First-principles data

Within PBE+D3, trippkeite copper(II) metaarsenite is found to have a mean atomic volume of 15.2 Å^3/atom. Measurements on it find a volume of 14.69 Å³/atom (diffraction).
Within revPBE+D3, Heusler Ni2HfSn is found to have a mean atomic volume of 14.9 Å^3/atom. Experiment gives it a volume of 15.19 Å³/atom (diffraction).
CsSbS2 in P21/c was studied in optB88-vdW, where its mean atomic volume equals 32.7 Å^3/atom. Experiment gives it a volume of 32.64 Å³/atom (diffraction).
Within vdW-DF-cx, cotunnite-type tin dichloride in Pnma is found to have a mean atomic volume of 25.4 Å^3/atom. Measurements on it find a volume of 26.49 Å³/atom (diffraction).
Within PBEsol, at 300 K with vibrations, on the crystal relaxed again in that, rock-salt CsH in Fm-3m is found to have a mean atomic volume of 32.4 Å^3/atom. In the lab, it shows a volume of 32.40 Å³/atom (diffraction).
Within r2SCAN+rVV10, hcp Mg in P63/mmc is found to have a mean atomic volume of 22.5 Å^3/atom. When it is measured, the volume is 23.79 Å³/atom (diffraction).
anti-ReO3 tricopper nitride was studied in vdW-DF3-opt2, where its mean atomic volume equals 13.8 Å^3/atom. In the lab, Cu3N (Pm-3m) shows a volume of 13.87 Å³/atom (diffraction).
LiCu3TiS4 in P-43m was studied in MS2, where its mean atomic volume equals 18.0 Å^3/atom.
K2EuGeSe5 in P21/c was studied in BLYP (remark: it relaxed far from the starting structure), where its mean atomic volume equals 32.7 Å^3/atom. In experiments on K2EuGeSe5 (P21/c), the volume is 29.22 Å³/atom (167 K, diffraction).
full-Heusler Cu2MnIn was studied in SCAN, where its mean atomic volume equals 14.5 Å^3/atom. As measured, it has a volume of 14.80 Å³/atom (diffraction).
andradite (Ca3Fe2Si3O12) was studied in vdW-DF3-opt2, where its mean atomic volume equals 11.0 Å^3/atom. Experimentally, it has a volume of 10.96 Å³/atom (diffraction).
rhombohedral TiF3 in R-3c was studied in PBE+D3, where its mean atomic volume equals 15.2 Å^3/atom. Experimentally, it has a volume of 14.53 Å³/atom (diffraction).